Simulation summary

- Pb4Se2STe (Cm), +1% uniaxial strain along [001]: DFT (PBEsol) V/N 29.0 Å3/atom
- Ta6AgPd3 (Amm2): EAM (force field) V/N 17.6 Å3/atom
- SrCuTeF (P4/nmm), +2.4% uniaxial strain along [100]: r²SCAN+SOC V/N 20.9 Å3/atom
- B2CdO4 (#66): DFT-LDA V/N 9.2 Å3/atom
- AgCuGeS4Zn (#82): HSE06 hybrid DFT V/N 20.3 Å3/atom
- CuI2Li4N (#71): PET-MAD-S 1.6 (machine-learned potential) V/N 20.0 Å3/atom
- Zr2TiNb6 intermetallic (#69), 9 GPa: HSE06 hybrid DFT V/N 17.8 Å3/atom
- Be2Zn2Se3S (Cm): r2SCAN meta-GGA V/N 19.0 Å3/atom
- zirconium gallium germanide (ZrGa2Ge) (#139): r2SCAN meta-GGA V/N 17.3 Å3/atom
- SrSnF6 (R-3): DFT (PBEsol) V/N 13.2 Å3/atom
- Br2ClIn2Na (#139): r2SCAN meta-GGA V/N 33.0 Å3/atom
- AlTlBi2 (I-42d): HSE06 hybrid DFT V/N 36.1 Å3/atom
- calcium tin selenide (Ca3SnSe4) (#123): AM05 V/N 26.2 Å3/atom
- tetradymite-type Hf2PTe2: r²SCAN+D3(BJ) V/N 24.6 Å3/atom
- ordered AlP0.4As0.6 (#8), 6 GPa: DFT (PBEsol) V/N 20.4 Å3/atom
- CsKS (P4/nmm): DFT (PBEsol) V/N 34.3 Å3/atom
- SnGeSi2O8 (P2/m): PET-OMAD-S (machine-learned potential) V/N 9.3 Å3/atom
- BaSrHf2O6 (R3), at 2.5 GPa: CHGNet 0.3.0 (machine-learned potential) V/N 15.3 Å3/atom
- vanadium gallium fluoride (VGaF6) (#148), (0001) biaxial strain, ε = +1.5%: DFT (PBEsol) V/N 12.4 Å3/atom
- O2S2Sb4SeTe (#8), uniaxial [010] strain of -2%: r²SCAN+D3(BJ) V/N 23.6 Å3/atom
- Ca2H2Te (#139): DFT (PBEsol) V/N 18.2 Å3/atom
- BaCuO2SeSr (#139), (001) biaxial strain, ε = +1.5%: DFT (PBEsol) V/N 18.9 Å3/atom
- ordered NiSn1.25Ge0.75 (#215): r²SCAN+SOC V/N 18.3 Å3/atom
- SnSi3 (P3m1), at 1 GPa: PET-OMAD-S (machine-learned potential) V/N 22.9 Å3/atom
- chalcopyrite AgGaS2 (#122): r2SCAN meta-GGA V/N 21.5 Å3/atom; vs measured: volume 21.15 Å³/atom (diffraction)
- Na2O4Te (#139): PET-OMat-S (machine-learned potential) V/N 13.5 Å3/atom; vs measured: Na2O4Te (Pbcn): volume 13.22 Å³/atom (diffraction)
- Sc4HfTiIn6 intermetallic (#139), (001) biaxial strain, ε = +1.5%: r2SCAN meta-GGA V/N 21.9 Å3/atom
- magnesium zinc oxide (Mg2ZnO3) (#187), (0001) biaxial strain, ε = -1%: r2SCAN meta-GGA V/N 11.0 Å3/atom
- BCu2InSe3Te (#1): PET-MAD-S 1.6 (machine-learned potential) V/N 21.8 Å3/atom
- Mg2Cd2HgTe5 (Imm2): r2SCAN meta-GGA V/N 34.7 Å3/atom
- MgO (Fm-3m): DFT-LDA V/N 9.0 Å3/atom; vs measured: volume 9.35 Å³/atom (300 K, diffraction)
- indium gallium aluminum arsenide (In2GaAl2As5) (#119): OFR2 V/N 24.7 Å3/atom